We ran GGA-PBE on tetragonal ZrNbO4 in P-4m2, tetragonal ((110) in-plane biaxial strain of -0.5%) and found that its lattice strain perpendicular to the (110) planes is 0.280 %.
When trigonal Sn3SeTe2 in P-3m1, trigonal ((0001) in-plane biaxial strain of -1.5%) is calculated with PET-OMAD-S (machine-learned potential), the strain energy is 1.997 meV/atom and the average of the two in-plane principal stresses (tension taken as positive) is -0.733 GPa.
We ran PET-MAD-S 1.6 (machine-learned potential) on orthorhombic Cu2Sb3Sn in Amm2, orthorhombic (pressure: 1.5 GPa) and found that its cell volume per atom is 22.4 Å3/atom.
We ran WC on rhombohedral Tl3AsSe3 in R3m, rhombohedral ((10-10) in-plane biaxial strain of +2%) and found that its electron band mass is 0.36 m_0.
We ran WC on hexagonal Ge3Hf3N8 in P-6, hexagonal (+2% (0001) biaxial strain, out-of-plane dimension fixed) and found that its calculated minimum direct energy gap is 1.352 eV.
When trigonal Mn2CdSiO6 in P-3m1, trigonal is calculated with LDA (remark: not the ground state), the calculated VBM–CBM gap is 0.00 eV.
When orthorhombic Zn2MgCdSe2Te2 in Cmm2, orthorhombic is calculated with GLLB-SC, the calculated VBM–CBM gap is 1.85 eV.
Experimentally, SnK2Cl6 (P4/mnc) has a volume of 27.61 Å³/atom (diffraction). When monoclinic SnK2Cl6 in P21/c, monoclinic is calculated with PET-OMat-S (machine-learned potential), the cell volume per atom is 31.4 Å3/atom.
In the lab, unstrained InN (wurtzite, P63mc) shows a band gap of 0.7 eV (298 K, approximate). When wurtzite InN in P63mc, hexagonal ((10-10) in-plane biaxial strain of -3%) is calculated with r²SCAN (remark: doubtful: the gap is so narrow that the bands may be crossed or inverted), the calculated VBM–CBM gap is 0.09 eV.
When tetragonal NbTaZnO6 in P42nm, tetragonal is calculated with PET-OMat-S (machine-learned potential), the cell volume per atom is 11.9 Å3/atom.
When orthorhombic B2NP in Cmm2, orthorhombic (pressure: 6 GPa) is calculated with GFN1-xTB (tight binding), the cell volume per atom is 10.9 Å3/atom.
Experimentally, Mo (Im-3m) has a C44 of 110 GPa (bcc). We ran r²SCAN on bcc Mo and found that its elastic stiffness coefficient c44 is 101.8 GPa.
When trigonal ordered AlP0.5As0.5 in P3m1, trigonal is calculated with r²SCAN, the cell volume per atom is 21.7 Å3/atom.
We ran GGA-PBEsol on monoclinic ScInO3 in C2/m, monoclinic (pressure: 5 GPa) and found that its a-axis length is 11.80 angstrom, its unit cell dimension b is 3.183 angstrom, its unit-cell parameter c is 6.750 angstrom, its ρ is 5.648 g/cm3, its ⟨dNN⟩ is 2.033 angstrom and its shortest O–X distance (X in the first shell) is 1.968 angstrom.
When Li2NbBiO6 in R-3 (+0.75% uniaxial strain along [0001]) is calculated with PBE0@PBE, the calculated minimum direct energy gap is 3.960 eV.
When trigonal SnSi5Ge6 in P3m1, trigonal ((0001) in-plane biaxial strain of -1.5%) is calculated with PET-OMat-S (machine-learned potential), the strain energy is 5.235 meV/atom and the average of the two in-plane principal stresses (tension taken as positive) is -2.496 GPa.
We ran GGA-PBE on CrB-type YSi and found that its mean density of states in a window of roughly ±0.2 eV centred on EF is 0.537 states/eV per atom and its Fermi velocity averaged over the Fermi surface is 4.284 10⁵ m/s.
We ran LDA on RbKH4N2 in Pm (-1.5% uniaxial strain along [100]) and found that its harmonic average of the effective mass of holes over crystal directions is 1.386 m_0, its strain energy is 0.339 meV/atom and its uniaxial normal stress (compression negative) is -0.450 GPa.
When trigonal AlGa4YN6 in P3m1, trigonal is calculated with GGA-PBE, the calculated minimum direct energy gap is 1.780 eV.
When zinc-blende InP in F-43m (-1% uniaxial strain along [111]) is calculated with Vashishta (force field), the lowest Γ-point phonon frequency excluding acoustic modes (imaginary reported as negative) is 322.9 cm^-1.
When CaMg7Sn4 in P-43m is calculated with GGA-PBE, the ρ is 3.448 g/cm3, the ⟨dNN⟩ is 2.970 angstrom, the a-axis length is 6.910 angstrom and the mean Sn-site bond distance (CN = 8) is 2.993 angstrom.
We ran PBE+D3 on rocksalt InSe in Fm-3m, cubic and found that its cell volume per atom is 25.1 Å3/atom.
We ran GGA-PBE on GeSi5 in Pmma and found that its longest Ge–X distance (X = first-shell neighbor) is 2.425 angstrom.
Measurements on WS2 (P63/mmc) find a band gap of 1.4 eV (indirect, bulk). We ran PBE0 on tungstenite (WS2) in P63/mmc, hexagonal and found that its calculated VBM–CBM gap is 2.24 eV.